First-principles data

1. CsSiP2O7F in P21: N12-SX theoretical largest energy gap near the Fermi level 7.558 eV, theoretical energy gap between occupied and unoccupied states 7.558 eV
2. calcium gold zinc arsenide Ca2AuZn2As3 in P63/mmc, substitutional antimony on the arsenic site (SbAs) (3-fold site), 1 out of 18: revPBE0 theoretical largest energy gap near the Fermi level 0.257 eV, theoretical energy gap between occupied and unoccupied states 0.257 eV
3. Zn5HgSeTe5 in Cm, neutral zinc vacancy (VZn) (site 1 of 5), 36-atom supercell: HSE06 hybrid DFT theoretical largest energy gap near the Fermi level 1.483 eV, theoretical energy gap between occupied and unoccupied states 0.000 eV
4. Ba3SeO6 in R-3, Sr substituting for Ba (6-fold site), 1 in 9: WC theoretical largest energy gap near the Fermi level 2.896 eV, theoretical energy gap between occupied and unoccupied states 2.896 eV
5. Al5NP4 in I-4: HSE06 hybrid DFT theoretical largest energy gap near the Fermi level 2.211 eV, theoretical energy gap between occupied and unoccupied states 2.211 eV
6. ordered Sn0.25Si0.25Ge0.5 in P-4m2: r²SCANh theoretical largest energy gap near the Fermi level 0.384 eV, theoretical energy gap between occupied and unoccupied states 0.384 eV
7. wolframite-type ScNbO4 in P2/c, Ge substituting for Nb, 1 in 8: optB88-vdW theoretical largest energy gap near the Fermi level 3.237 eV, theoretical energy gap between occupied and unoccupied states 0.015 eV [expt.: undoped ScNbO4 (monoclinic wolframite-type, P2/c): band gap = 4.8 eV (powder, UV-vis diffuse reflectance)]
8. barium platinum sulfide Ba6PtS5 in C2/m: HSEsol theoretical largest energy gap near the Fermi level 3.406 eV, theoretical energy gap between occupied and unoccupied states 3.406 eV
9. strontium bismuth oxide Sr5Bi2O2 in P4/mmm: DFT (PBEsol) theoretical largest energy gap near the Fermi level 0.537 eV, theoretical energy gap between occupied and unoccupied states 0.537 eV
10. ordered Mg0.75Zn0.25O in P4/nmm, substitutional fluorine on the oxygen site (FO) (site 1 of 4), dopant: F, 3.12%: HSE06 hybrid DFT (remark: doubtful: the k-mesh, or the interpolation on it, may be too coarse) theoretical largest energy gap near the Fermi level 3.451 eV
11. VGeO4 in I-4, neutral vanadium self-interstitial, 30-atom supercell: HSE06 hybrid DFT (remark: doubtful) theoretical largest energy gap near the Fermi level 0.838 eV
12. Pt3Se4Te2, two-dimensional crystal: DFT (PBEsol) theoretical largest energy gap near the Fermi level 1.074 eV, theoretical energy gap between occupied and unoccupied states 1.074 eV
13. yttrium scandium aluminum nitride YSc4AlN6 in Pmm2: HSE06 hybrid DFT theoretical largest energy gap near the Fermi level 1.179 eV, theoretical energy gap between occupied and unoccupied states 1.179 eV
14. Sn4ZrS7Se3 in P3m1, substitutional phosphorus on the selenium site (PSe) (site 1 of 3), 1 out of 9: HSE06+D3(BJ) (remark: doubtful: a missing or small moment may come from starting with too little spin, or none) theoretical largest energy gap near the Fermi level 0.798 eV, total magnetization of the cell 0.000 μ_B, largest atomic spin magnetic moment 0.000 μ_B
15. MoNCl3 in P-1, neutral chlorine vacancy (VCl) (site 4 of 6), 40-atom supercell: rVV10 theoretical largest energy gap near the Fermi level 1.370 eV, theoretical energy gap between occupied and unoccupied states 0.056 eV
16. AsP3, substitutional lead on the arsenic site (PbAs) in a sheet, 1 out of 12: HSE06 hybrid DFT theoretical largest energy gap near the Fermi level 1.118 eV, total magnetization of the cell 1 μ_B, largest atomic spin magnetic moment 0.166 μ_B, theoretical energy gap between occupied and unoccupied states 0.497 eV